First-principles data

Crystal & Space group & System & Functional & Remark & Cell volume per atom [Å3/atom] & measured \\
\hline
orthorhombic Ti$_{2}$GeO$_{6}$ & C222 & - & PBEsol & - & 18.8 & - \\
tetragonal SrZrPd$_{4}$Ga$_{4}$ & P4mm & -3% isotropic strain within the (001) plane & PET-OMat-S (machine-learned potential) & - & 18.7 & - \\
monoclinic Ir$_{2}$PtNiSi$_{4}$ & Pm & -3% isotropic strain within the (100) plane & SevenNet-0 (machine-learned potential) & - & 13.9 & - \\
monoclinic Si$_{2}$CGe & Pm & at 3 GPa & GFN1-xTB (tight binding) & - & 16.3 & - \\
cubic tetrairon mononitride (Fe$_{4}$N) & Pm$\bar{3}$m & +0.5% [001] uniaxial strain & PBE & doubtful & 11.0 & unstrained Fe4N (P-43m): volume 10.89 Å³/atom (diffraction) \\
AlScFe2O6 & R3 & - & PBEsol & - & 9.9 & - \\
YCo4Ge6 & I-42m & - & PBE & - & 15.5 & - \\
α-quartz silicon(IV) oxide & P3$_{2}$21 & +1.6% isotropic strain within the (0001) plane & r2SCAN & - & 13.0 & unstrained SiO2 (P3121): volume 12.58 Å³/atom (diffraction) \\
tetragonal Cu$_{2}$TlTe$_{2}$ & I4/mmm & - & SCAN & - & 24.4 & - \\
orthorhombic lanthanum indium oxide & - & -1.5% [010] uniaxial strain & PBE & - & 14.4 & unstrained LaInO3 (Pnma): volume 13.97 Å³/atom (295 K, diffraction) \\
monoclinic Sn$_{4}$PbGeTe$_{6}$ & C2/m & - & PET-OMAD-S (machine-learned potential) & - & 30.5 & - \\
brannerite-type cadmium metavanadate & C2/m & +1% isotropic strain within the (010) plane & AM05 & - & 12.0 & unstrained CdV2O6 (C2/m): volume 12.01 Å³/atom (diffraction) \\
monoclinic Ba$_{4}$ZrSnO$_{8}$ & C2/m & - & WC & - & 16.5 & - \\
FeSi-type RuSi & P213 & - & vdW-DF-cx & - & 13.2 & - \\
tetragonal WAl$_{4}$ & I4/m & +1.2% isotropic strain within the (100) plane & SevenNet-0 (machine-learned potential) & - & 15.3 & - \\
PbGeO3 & Pm-3m & -2% uniaxial strain along [001] & PBEsol+D3 & - & 11.2 & unstrained PbGeO3 (R-3): volume 17.08 Å³/atom (293 K, diffraction) \\
trigonal VHfTaC$_{3}$ & P$\bar{3}$m1 & +1.6% [0001] uniaxial strain & PET-OMat-S (machine-learned potential) & - & 11.0 & - \\
rhombohedral Ga$_{2}$PSb & R$\bar{3}$m & - & PBEsol & - & 19.7 & - \\
trigonal TiWC & P3m1 & - & SevenNet-l3i5 (machine-learned potential) & - & 12.6 & - \\
rhombohedral caesium hexafluoroarsenate (CsAsF$_{6}$) & R$\bar{3}$ & - & PBEsol & doubtful & 17.2 & - \\
orthorhombic Al$_{4}$P$_{2}$AsSb & Pmm2 & -2% isotropic strain within the (010) plane & PBEsol & - & 22.4 & - \\
MgHfFe2Pt2 & Imm2 & - & PBE & - & 15.8 & - \\
orthorhombic PbSi$_{3}$C$_{2}$Ge$_{2}$ & Pmm2 & - & GFN1-xTB (tight binding) & - & 18.8 & - \\
cubic LuCu$_{2}$Tl & Fm$\bar{3}$m & - & PBE+D3(BJ) & - & 17.3 & - \\